Simulation summary

compound	space group	system	theory	remark	average volume per atom [Å³/atom]	experiment
MnPtNi6	Fm-3m	-1.2% biaxial strain in the (111) plane	SevenNet-0 (machine-learned potential)	-	11.5	-
SiGe	Pmna, orthorhombic	-	GFN1-xTB (tight binding)	-	23.1	-
InAlPAs	R3m, rhombohedral	biaxial ε∥ = -1%, (0001) plane	DFT (LDA)	-	23.2	-
hieratite (K2SiF6)	-	-	MACE-MPA-0+D3(BJ) (machine-learned potential)	-	14.9	volume 14.99 Å³/atom (diffraction)
RhCo3Si4	R3, rhombohedral	biaxial ε∥ = +2.4%, (0001) plane	MACE-MPA-0 (machine-learned potential)	-	11.8	-
Li2NbAsO6	R3, rhombohedral	-	DFT-PBE	-	10.7	-
WMo	Cmmm	-	DFT-r2SCAN	-	15.8	-
Ti2Sn3S10	C2/m, monoclinic	-	PBE+D3(BJ)	-	21.0	-
TaW2N3	R32, rhombohedral	-	DFT-r2SCAN	-	10.4	-
TaZn3	Pm-3m, cubic	-	DFT (LDA)	-	13.8	-
GeTiO3	I4/m, tetragonal	pressurized to 0.5 GPa	PET-MAD-S 1.6 (machine-learned potential)	-	14.0	-
In2B3N3As2	R3m, rhombohedral	-	r2SCAN+rVV10	-	12.9	-
SnSi3O8	P3, trigonal	biaxial ε∥ = +3%, (0001) plane	rigid-ion Morse (force field)	-	19.4	-
AgAl	R-3m, rhombohedral	+2.4% strain applied along the [0001] axis	EAM (force field)	doubtful: it relaxed to a cell whose proportions differ from the given one's by over 8%	16.8	-
Cd2SeTe	R3m, rhombohedral	-	SevenNet-l3i5 (machine-learned potential)	-	33.1	-
fcc Ca	-	-	SCAN	-	42.8	volume 43.63 Å³/atom (299 K, diffraction)
SrCu2Ge2	I4/mmm, tetragonal	-	PET-OMat-S (machine-learned potential)	-	18.8	-
Ru2PtNiSi4	Pm, monoclinic	-	DFT-PBEsol	-	13.3	-
SrBaOsO4	I4mm	-	DFT-r2SCAN	-	14.5	-
CdHg4Te5	R3m	-	DFT-PBE	-	37.1	-
Dy2Ni3Ga9	Cmcm, orthorhombic	-	DFT-PBE	-	16.2	-
RuCo2NiSi8	P4/mmm, tetragonal	pressurized to 4 GPa	DFT-PBEsol	-	12.9	-
PbGeF2I2	R-3m	-	DFT (LDA)	-	24.1	-
ScInSi2O7	C2, monoclinic	+1% strain applied along the [010] axis	DFT (LDA)	-	11.5	-